{"formula": "RbCsAg3AuP2", "sg": "Cm", "xc": "hybrid DFT (HSE06)", "computed band gap Eg [eV]": 1.6}
{"formula": "Mo3W2Nb", "sg": "Amm2, orthorhombic", "xc": "DFT (r2SCAN)", "computed band gap Eg [eV]": 0.0}
{"formula": "AuMoTa2", "sg": "Fm-3m, cubic", "xc": "WC", "computed band gap Eg [eV]": 0.0}
{"formula": "CdSnS2", "sg": "C2/m", "case": "+1.2% biaxial strain in the (001) plane", "xc": "DFT (r2SCAN)", "remark": "doubtful: the gap is so narrow that the bands may be crossed or inverted", "computed band gap Eg [eV]": 0.1}
{"formula": "Cr4NbTa", "sg": "I-4m2, tetragonal", "xc": "HSE12s", "computed band gap Eg [eV]": 0.0}
{"formula": "Hf4O2AsTe", "sg": "P-6m2", "xc": "HSEsol", "computed band gap Eg [eV]": 0.0}
{"formula": "Al2BaSiSe6", "sg": "P1, triclinic", "case": "+2.4% equibiaxial strain in (010)", "xc": "evGW0@PBEsol", "computed band gap Eg [eV]": 3.8}
{"formula": "BaSiTeO6", "sg": "P-6c2", "xc": "GW (G0W0@HSE06)", "computed band gap Eg [eV]": 6.6}
{"formula": "spinel Ga2CdO4", "xc": "r²SCAN+D3(BJ)", "computed band gap Eg [eV]": 2.4, "experiment": "band gap 3.5 eV (powder, diffuse reflectance)"}
{"formula": "Zn5HgCdS7", "sg": "R3m, rhombohedral", "xc": "hybrid DFT (HSE06)", "computed band gap Eg [eV]": 2.0}
{"formula": "CuPdCa", "sg": "Imma, orthorhombic", "xc": "hybrid DFT (HSE06)", "computed band gap Eg [eV]": 0.0}
{"formula": "Cu3Sn", "sg": "P63/mmc", "case": "+2% biaxial strain in the (0001) plane", "xc": "hybrid DFT (HSE06)", "computed band gap Eg [eV]": 0.0, "experiment": "unstrained Cu3Sn (Cmcm): band gap 0 eV (metallic, no gap)"}
{"formula": "Mg2Mn3STe4", "sg": "R3m, rhombohedral", "xc": "DFT (r2SCAN)", "remark": "not the ground state", "computed band gap Eg [eV]": 0.8}
{"formula": "Al3ScN4", "sg": "Amm2, orthorhombic", "case": "ε_[010] = -2.4%, uniaxial", "xc": "hybrid DFT (HSE06)", "computed band gap Eg [eV]": 4.1}
{"formula": "rutile GeO2", "xc": "hybrid DFT (HSE06)", "computed band gap Eg [eV]": 3.7, "experiment": "band gap 4.68 eV (rutile, 10 K, optical absorption)"}
{"formula": "Cd3BeO4", "sg": "I-42m, tetragonal", "xc": "r²SCAN+D3(BJ)", "computed band gap Eg [eV]": 0.8}
{"formula": "wurtz-stannite ZnCu2SiS4", "xc": "RS-DDH", "computed band gap Eg [eV]": 2.7, "experiment": "band gap 2.97 eV (wurtz-stannite, 300 K, indirect)"}
{"formula": "InCu6Ag", "sg": "P-6m2, hexagonal", "xc": "optB86b-vdW", "computed band gap Eg [eV]": 0.0}
{"formula": "Sn3ZrS7Se", "sg": "P3m1, trigonal", "case": "[11-20]–[1-100] shear strain: +3.38%", "xc": "r²SCAN50", "computed band gap Eg [eV]": 3.7}
{"formula": "InAlTeS2", "sg": "Cm", "xc": "r²SCAN+rVV10", "computed band gap Eg [eV]": 0.9}
{"formula": "Co2Ga3", "sg": "P-3m1", "xc": "HISS", "computed band gap Eg [eV]": 0.0}
{"formula": "Au2VNb", "sg": "P4/mmm, tetragonal", "xc": "PBEsol+DMFT", "computed band gap Eg [eV]": 0.0}
{"formula": "NaMg4Sb3", "sg": "P4/mmm", "case": "at 2 GPa", "xc": "QSGW", "computed band gap Eg [eV]": 0.7}
{"formula": "SnSi5C6", "sg": "C222, orthorhombic", "xc": "RS-DDH", "computed band gap Eg [eV]": 2.3}
{"formula": "Tl2YLaS4", "sg": "P2/m, monoclinic", "case": "+0.8% equibiaxial strain in (001)", "xc": "DSH", "computed band gap Eg [eV]": 2.6}
{"formula": "3R-NbS2", "sg": "R3m, rhombohedral", "case": "[11-20]–[0001] shear strain: +4.5%", "xc": "GAM", "computed band gap Eg [eV]": 0.0, "experiment": "unstrained NbS2 (phase not stated): band gap 0 eV (a metal, no gap)"}
{"formula": "YLi2RbCl6", "sg": "R-3, rhombohedral", "case": "[0001]–[1-100] shear strain: +1.8%", "xc": "DFT (PBEsol)", "computed band gap Eg [eV]": 5.2}
{"formula": "BaKP", "sg": "F-43m, cubic", "xc": "mBEEF", "computed band gap Eg [eV]": 1.9}
{"formula": "PdBaO3", "sg": "P6_3/mmc, hexagonal", "xc": "PBEsol+DMFT", "computed band gap Eg [eV]": 2.5}
{"formula": "Ta2WIr", "sg": "Fm-3m", "xc": "OFR2", "computed band gap Eg [eV]": 0.0}
{"formula": "tetragonal MoSrO4", "xc": "evGW0@r²SCAN", "computed band gap Eg [eV]": 6.4}
{"formula": "Sr2SiO4", "sg": "I4/mmm", "case": "on the lattice of Ca2SiO4", "xc": "DFT (PBEsol)", "computed band gap Eg [eV]": 4.1}